Simulation summary

We ran HSE06 on InF3 in R-3c and found that its net spin moment is 0.00 μB/atom.
When Y4Ir7Ge6 in Im-3m is calculated with r2SCAN, the net spin moment is 0.00 μB/atom.
We ran r2SCAN on Cs2ZnClF3 in Pnma and found that its enthalpy of formation is -2.60 eV/atom.
We ran r2SCAN on HgFe(SCN)<sub>4</sub> in I-4 and found that its enthalpy of formation is 0.15 eV/atom.
When Ca<sub>4</sub>NiPt<sub>4</sub>Ag in Pmmm is calculated with r2SCAN, the net spin moment is 0.03 μB/atom.
When KNbO<sub>3</sub> in Pm-3m is calculated with PBE, the cell volume per atom is 13.1 Å3/atom. In the lab, KNbO3 (P4mm) shows a volume of 12.98 Å³/atom (diffraction).
We ran r2SCAN on La<sub>2</sub>Cu<sub>2</sub>O<sub>5</sub> in C2/c and found that its crystallographic density D<sub>x</sub> is 6.75 g/cc, its ΔE vs. competing phases is 53 meV per atom and its E<sub>coh</sub> is 5.66 eV/atom.
We ran HSE06 on Li<sub>7</sub>N<sub>2</sub>F in R-3m and found that its calculated energy gap is 2.88 eV.